First-principles data

compound; space group; system; measured; method; remark; calculated E_g [eV]
HgV2O6; Amm2; -; -; rSCAN; -; 1.59
B19 TiPd; Pmma; -; -; SCAN; -; 0.00
tetragonal Sc4Sb2PS; P4/mmm; -; -; HSE06; -; 0.00
monoclinic W2Mo2CrC5; Pm; ordered Amm2 structure with 0% unlike-atom pairs; -; r²SCAN; -; 0.00
orthorhombic Cu3SbS4; Amm2; Imm2 ordering; Cu3SbS4 (famatinite, I-42m): band gap = 0.74 eV (298 K); BLYP; doubtful: a label or description may not fit the structure that was computed; 0.00
tetragonal ordered Fe2Ga0.5Al2.5; P4/mmm; spin-polarized, FM; -; TASK; -; 0.00
tetragonal CaMg2Ag4; I4/mmm; -; -; WC; -; 0.00
trigonal AgIrS2; P-3m1; using the NaIrS2 cell parameters; -; LDA; -; 0.23
monoclinic SrSnSb2O8; C2/m; -; -; GW (G0W0@r²SCAN); -; 3.78
tetragonal Sr2Ti2As2OF2; I4/mmm; using the Sr2Ti2Sb2OF2 cell parameters; -; r²SCAN+rVV10; -; 0.00
trigonal Sn2PtS3Se3; P3m1; pressurized to 3 GPa; -; HSE06+D3; -; 0.70
tetragonal SrGa6; P4/mmm; -; -; PBEsol; -; 0.00
hexagonal CsHgNO3Cl2; P6_3/mmc; -; band gap = 3.1 eV; HSE06; -; 4.88
tetragonal HfPtIn5; P4/mmm; -; -; LDA; -; 0.00
tetragonal ordered Si0.125Ge0.875; P-4m2; -; -; M06; -; 1.12
tetragonal ordered Mg2Sc3Hf0.5Zr0.5; I4/mmm; +1% (001) biaxial strain; -; r²SCAN; -; 0.00
SeTe; C2/m; -1% biaxial strain in the (001) plane; unstrained Se0.5Te0.5 (alloy, P3121): optical gap = 0.75 eV (approximate, nominal composition, optical absorption); MN12-SX; -; 0.00
cubic Na3AuTe2; I4_132; -; -; DD-r²SCANH; -; 3.56
YAlO3; Pnma; +1% biaxial strain in the (100) plane; -; HSE06; -; 7.27
ordered MoSSe0.5Te0.5; -; isolated sheet; -; HSEsol; -; 1.77
rhombohedral Ga5Al2P3Sb4; R3m; +3% biaxial strain in (0001), no Poisson relaxation; -; vdW-DF2; -; 0.00
Nb4P5; I4/m; -; -; r²SCAN; -; 0.00
L12 TiPt3; Pm-3m; uniaxial [001] strain of -0.5%; -; LDA; -; 0.00
cubic Mn6RuPd; Pm-3; -; -; PBEsol+DMFT; not the ground state; 0.00
orthorhombic Pd4Cd3Ag2; Immm; -; -; PBEsol; -; 0.00
tetragonal PtF4; I4_1md; -; -; PBEsol; -; 1.33
cubic KLaZrTiO6; F-43m; -; -; r²SCAN; -; 2.78
monoclinic C6Cl4S4; P2_1/c; uniaxial [001] strain of +1.2%; -; SOGGA; -; 0.97
Mn4HgO5; I4/m; spins alternating (001) planes; -; HSE06; -; 0.00
GeBi2Sb2Te7; P-3m1; -; -; evGW0@r²SCAN; -; 0.67
monoclinic C6H6S6; P2_1/c; pressurized to 3 GPa; -; vdW-DF-cx; -; 2.22
tetragonal ordered Ca2Zn0.5Cd0.5; P4/nmm; -; -; PBEsol; -; 0.00